- GdPtSi, (110)-oriented slab, about 7 Å thick: HSEsol work function 3.9 eV
- Mg2Pd3Sn2 in R3m, rhombohedral, V_Sn^0 (11-fold site), 28-atom cell, from the pure elements: mBEEF (remark: doubtful: it includes the strain energy of another functional's geometry) formation energy 2.3 eV
- TiTa2C2 in C2/c, monoclinic, N_C, 1 in 12: r2SCAN+D3(BJ)-ATM substitution energy -1.4 eV
- LiSnAs(10-11) surface in R-3m, rhombohedral, 3.6 Å film: GAM electron affinity 3.5 eV
- CaMgSn6 in P4/mmm, neutral Ca vacancy, 32-atom cell: r²SCAN mean outward shift of the defect site's first shell of neighbours -0.171 Å, largest shift of a host atom 0.188 Å
- TaTi2Sn2Se10 in C2/m, sheet, 1 layer: r2SCAN+D3(BJ) (remark: doubtful: the cells may differ in a second way, such as a distortion that only some of them made, so their differences needn't come from the stated change) density of states within about 0.2 eV of the Fermi level 0.316 states/eV per atom
- LiLuRhSb in Imm2, orthorhombic: PBE0+SOC computed band gap 1.5 eV
- Ni2GaSi in P4/mmm, (110) surface, 7.9 Å film: MS-PBEl (remark: doubtful: it includes the strain energy of another functional's geometry) surface energy 1.1 J/m²
- BeCd2ZnS4 in R3m, rhombohedral: GGA-PBEsol computed smallest direct gap 1.483 eV
- FeNi5Ga2(100) surface in I4/mmm, tetragonal, 9.2 Å film: GGA-PBEsol computed band gap 0.0 eV
- BeZnTe2 in Cm, monoclinic, Cu_Zn (site 2 of 2), 1 in 8: r²SCAN substitution energy 1.3 eV
- MgCN2 in R-3m, Ga substituting for Mg, 12.5% Ga: GGA-PBEsol computed widest gap near the Fermi level 1.989 eV, computed gap between filled and empty levels 0.000 eV
- Sc4Ir2PdZn in R-3m, rhombohedral, V_Zn^0, 32-atom cell: HSE03 density of states within about 0.4 eV of the Fermi level 0.445 states/eV per atom
- AuSn4Sb3 in Pmn21, orthorhombic: HSE06 density of states within about 0.4 eV of the Fermi level 0.093 states/eV per atom
- Ti2NbRuAl4 in Pmmm, W substituting for Nb, 1 in 4: HSE06 density of states within about 0.4 eV of the Fermi level 0.483 states/eV per atom
- BaCrO4 in Cmcm, (001) surface, 11.9 Å film: PET-MAD-S 1.6 (machine-learned potential) surface energy 0.3 J/m²
- D03 Mg3Tb: r²SCAN volume 24 Å³ per atom; vs experiment: volume = 24.27 Å³/atom (diffraction)
- BaLaF5 in C2/c, monoclinic, V_F^0 (3-fold site), 28-atom cell: HSE06 computed widest gap near the Fermi level 6.585 eV, computed gap between filled and empty levels 1.512 eV, net spin moment of the cell 1 μB, largest spin moment on one atom 0.072 μB
- Ta2WCu(110) surface in P4/mmm, tetragonal, 6.9 Å film: r2SCAN+SOC surface energy 2.7 J/m²
- InGaSe3 in Cmc21, orthorhombic, 2D slab, 1 layer: r2SCAN+D3(BJ) hole mass (harmonic mean over directions) 0.540 m_e
- Ti2InN in P63/mmc, (11-20) surface, 4.6 Å film: r²SCAN mean distance to the nearest neighbour 2.212 Å, distance between the film's outermost nuclei 3.288 Å, shortest distance between two atoms 1.932 Å
- Ca2YAl9 in R-3m, rhombohedral, V_Al^0 (site 3 of 3), 48-atom cell, from the pure elements: HSE06 (remark: doubtful: it includes the strain energy of another functional's geometry) formation energy 1.0 eV
- YAuSi in Pnma, neutral O interstitial, 24-atom cell: GGA-PBEsol density of states within about 0.4 eV of the Fermi level 0.379 states/eV per atom
- ordered In0.5Ga0.5As in R-3m, rhombohedral: GGA-PBEsol volume 21 Å³ per atom